DFT results

Formula & Space group & Case & Functional & Remark & Result & experiment \\
\hline
MnFe2Ni9 & P-3m1 & uniaxially strained by +0.75% along [1-100] & DFT-PBEsol & - & unit cell dimension a 4.967 Å; c-axis length 6.048 Å; D_calc 8.975 g cm⁻³; average nearest-neighbour interatomic distance 2.458 Å; shortest Fe–neighbor distance in the first coordination shell 2.462 Å; maximum first-shell bond length around iron 2.484 Å & - \\
GaSe & - & two-dimensional crystal, biaxially strained in plane by +0.75% & PBE0@PBE & - & calculated Eg^dir 3.398 eV & - \\
BaAl2SnO6 & R3 & - & MACE-MPA-0 (machine-learned potential) & without LO-TO splitting & highest phonon wavenumber at q = 0 (without LO–TO splitting) 678 cm⁻¹ & - \\
rhombohedral BiFeO3 & R3c & -3% biaxial strain in the (10-10) plane & MS2 & not the ground state & magnetic moment per atom 0.20 Bohr magnetons per atom & BiFeO3 (perovskite): saturation moment per atom = 0.01 μB (in a saturating field, 5 K, weak ferromagnetism of canted antiferromagnet, epitaxial film, SQUID magnetometry) \\
CaZnPt3O8 & R3m & - & DFT-PBEsol & doubtful: it includes the strain energy of another functional's geometry & enthalpy of formation -1.16 eV/atom & - \\
AuHgPb8 & C222 & +3% biaxial strain in the (010) plane & DFT-PBE & - & cell volume per atom 32.0 Å^3/atom & - \\
MnZn2O3 & Cm & with the lattice vectors of CoZn2O3 & DFT-PBEsol & doubtful & largest on-site spin moment 4.167 Bohr magnetons & - \\
GaAl2N3 & Immm & uniaxially strained by +1.6% along [100] & DFT-r2SCAN & - & hole conductivity effective mass (directional harmonic mean) 0.709 m0 & - \\
ordered Hf0.25Zr0.5Ti0.25O2 & Amm2 & - & DFT (LDA) & doubtful: it includes the strain energy of another functional's geometry & enthalpy of formation -3.74 eV/atom & - \\
Ru3Ga & P63/mmc & - & DFT-PBEsol & doubtful: it includes the strain energy of another functional's geometry & enthalpy of formation 0.07 eV/atom & - \\
In3AlGa2P3As3 & P31m & P31m order with 67% unlike pairs & DFT-PBE & - & unit cell dimension a 7.126 Å; c-axis length 6.823 Å; D_calc 4.586 g cm⁻³; average nearest-neighbour interatomic distance 2.503 Å & - \\
Ti3Co3Ge2Si & P-62m & (0001)-plane biaxial strain: -1% & DFT-PBE & - & cell volume per atom 13.4 Å^3/atom & - \\
AlBNP & P3m1 & external pressure of 5 GPa & PBEsol+SOC & - & calculated Eg^dir 1.307 eV & - \\
YMn12B6 & R-3m & - & DFT-PBE & - & calculated gap between occupied and unoccupied bands at the sampled k-points (may overestimate the band gap, reported as 0 below 0.1 eV) 0.00 eV & - \\
TiVSi2 & Pmm2 & (010)-plane biaxial strain: +1.2% & DFT-r2SCAN & - & unit cell dimension a 3.480 Å; b-axis lattice constant 7.388 Å; c-axis length 8.573 Å; D_calc 4.670 g cm⁻³; average nearest-neighbour interatomic distance 2.525 Å; shortest V–neighbor distance in the first coordination shell 2.495 Å & - \\
CoNiGeSi & Pm & - & WC & doubtful: it includes the strain energy of another functional's geometry & enthalpy of formation -0.42 eV/atom & - \\
CdCo2O3 & C2/m & (001)-plane biaxial strain: +2% & PET-OMat-S (machine-learned potential) & doubtful & cell volume per atom 11.3 Å^3/atom & - \\
NbCrGe & P-62m & - & TPSS & - & calculated bandgap energy 0.00 eV & - \\
V2GaO4 & Fd-3m & - & SevenNet-l3i5 (machine-learned potential) & - & stiffness matrix element C11 204.1 GPa; stiffness matrix element C12 139.3 GPa; stiffness matrix element C44 -27.46 GPa & - \\
beta-GeBr4 & - & external pressure of 3 GPa & r2SCAN+D3(BJ) & doubtful & CBM effective mass 2.18 m0 & - \\
AlGa3As4 & P1 & Cm order with 42% unlike pairs & PET-OMAD-S (machine-learned potential) & - & cell volume per atom 22.8 Å^3/atom & - \\
Ag2Ge2O3 & R-3m & at 6 GPa & DFT-r2SCAN & - & calculated Eg^dir 1.261 eV & - \\
BN & F-43m & (001)-plane biaxial strain: -1% & DFT-PBE & - & calculated Eg^dir 8.772 eV & BN (hexagonal (h-BN), P63/mmc): smallest direct gap = 6.4 eV (film, 300 K, photocurrent spectroscopy) \\
HfV3 & Pmmm & with the lattice vectors of HfTi3 & DFT-PBE & - & average nearest-neighbour interatomic distance 2.603 Å; avg. NN distance at the V site (12 neighbors) 2.951 Å & - \\
MnZrO3 & R-3 & - & PBE+U & - & cell volume per atom 12.6 Å^3/atom & - \\
Pb4S2TeSe & Pm & - & rVV10 & - & softest optical mode frequency at q = 0 (negative if unstable) 21.56 cm⁻¹ & - \\
Bi2O2BrI & P4mm & - & B3LYP & - & calculated bandgap energy 2.81 eV & Bi2O2BrI (alloy, P4/nmm): band gap = 1.86 eV (optical absorption edge) \\
CuGaO2 & P3m1 & external pressure of 6 GPa & DFT-PBE & - & volume change -5.222 % & - \\
Nb2CrSi6 & C222 & - & DFT-PBEsol & - & DOS near EF (about ±0.2 eV) 0.417 states/eV per atom & - \\
Ga6AlN3As4 & R3m & - & PET-OMat-S (machine-learned potential) & - & cell volume per atom 18.2 Å^3/atom & - \\
ordered CdS0.5Se0.5 & P3m1 & - & DFT-PBEsol & - & CBM effective mass 0.08 m0 & - \\
CdPtH6 & R-3 & - & DFT (LDA) & - & calculated Eg^dir 2.164 eV & - \\